Calculated properties

- CTe2 (carbon ditelluride) (Cmce): HSE06+D3 V/N 37.4 Å³ per atom
- Cd2AsCl (R3m): PET-OMAD-S (machine-learned potential) V/N 29.0 Å³ per atom
- PbMgS2 (I-42d): PET-MAD-S 1.6 (machine-learned potential) V/N 28.2 Å³ per atom
- NaScS2 (sodium scandium sulfide) (R-3m), +1.5% [11-20] uniaxial strain: optPBE-vdW V/N 20.5 Å³ per atom
- Co-Fe compound Co5Fe3 (Cmmm): DFT (LDA) V/N 10.4 Å³ per atom
- NaLuTe2 (sodium lutetium telluride) (P6_3/mmc): DFT (PBEsol) V/N 30.2 Å³ per atom
- Pt-Al-In compound PtAlIn (P4/nmm): hybrid DFT (HSE06) V/N 19.4 Å³ per atom
- CaCrO3 (calcium chromium oxide) (Pm-3m): PET-OMat-S (machine-learned potential) (remark: not the ground state) V/N 11.0 Å³ per atom
- Ta2CSeTe (P3m1): r2SCAN+rVV10 V/N 18.5 Å³ per atom
- La-Ni-Bi compound LaNiBi (P6_3/mmc): PET-OMat-S (machine-learned potential) V/N 25.1 Å³ per atom
- Ni3Si4 (nickel silicide) (C2/m), biaxial ε∥ = +1.2%, (010) plane: SevenNet-l3i5 (machine-learned potential) V/N 12.7 Å³ per atom
- CeCu2Si2 (cerium copper silicide) (I4/mmm), at 12 GPa: PBEsol+D3(BJ) V/N 14.2 Å³ per atom; vs expt.: CeCu2Si2 (I4/mmm) at ambient pressure: volume = 16.59 Å³/atom (198 K, diffraction)
- C4H6N2S2Sn (Pmmn): SevenNet-0+D3(BJ) (machine-learned potential) V/N 13.0 Å³ per atom; vs expt.: volume = 13.92 Å³/atom (174 K, diffraction)
- Fe8Pt (I4/mmm), spins ferromagnetic: DFT (PBEsol) V/N 11.7 Å³ per atom
- Ba2Ag4Sn3P (barium silver tin phosphide) (P-4m2): DFT (PBEsol) V/N 24.7 Å³ per atom
- InGa6N4As3 (R3m), biaxial ε∥ = -0.5%, (0001) plane: MACE-MPA-0 (machine-learned potential) V/N 17.0 Å³ per atom
- Cu-Ag-In compound Cu2Ag6In (Immm): hybrid DFT (HSE06) V/N 17.0 Å³ per atom
- Pb3BeSSe3 (Cm): hybrid DFT (HSE06) V/N 28.0 Å³ per atom
- Rh-Cu-Ag compound RhCu3Ag2 (Amm2): DFT (PBEsol) V/N 13.6 Å³ per atom
- Gd3NbO7 (gadolinium niobium oxide) (C222_1): SevenNet-l3i5 (machine-learned potential) V/N 14.2 Å³ per atom
- InGa3Al3As7 (R3m): DFT (PBEsol) V/N 23.5 Å³ per atom
- C18H15BrF3NO (P1): SevenNet-l3i5+D3(BJ) (machine-learned potential) V/N 10.2 Å³ per atom; vs expt.: volume = 10.73 Å³/atom (233 K, diffraction)
- Hf-Mn-Pt compound Hf2MnPt9 (I4/mmm): DFT (r2SCAN) (remark: not the ground state) V/N 15.7 Å³ per atom
- Hf2NbGa (Cmcm): r2SCAN+SOC V/N 18.9 Å³ per atom
- CrPt6P (chromium platinum phosphide) (P4/mmm): DFT (r2SCAN) V/N 15.0 Å³ per atom
- PtAsS (P2_13): DFT (PBEsol) V/N 17.5 Å³ per atom
- AgGaS2 (AGS) (P3m1): r2SCAN+rVV10 V/N 18.6 Å³ per atom; vs expt.: AgGaS2 (I-42d): volume = 21.30 Å³/atom (diffraction)
- Ba2IrO4 (barium iridium oxide) (I4/mmm), biaxial ε∥ = +1%, (001) plane: DFT (r2SCAN) V/N 15.6 Å³ per atom
- NaBa2O6I (Fm-3m): BEEF-vdW V/N 15.1 Å³ per atom
- Rh-Sn compound RhSn (Pnma): DFT (r2SCAN) V/N 18.8 Å³ per atom; vs expt.: RhSn (P213): volume = 16.90 Å³/atom (diffraction)
- Mg2SnSiN4 (I-42m), +1% [001] uniaxial strain: LAK V/N 12.2 Å³ per atom
- IrF4 (iridium(IV) fluoride) (Fdd2): DFT (r2SCAN) V/N 12.7 Å³ per atom